Simulation summary

compound  symmetry  functional  calculated Eg (direct) [eV]  experimental value
monoclinic hafnium dioxide  #14  PBE0@PBE  6.705  smallest direct gap = 5.61 eV (monoclinic, powder, 300 K, diffuse reflectance)
Be3ZnO4  I-42m  PBE+D3(BJ)  4.412  -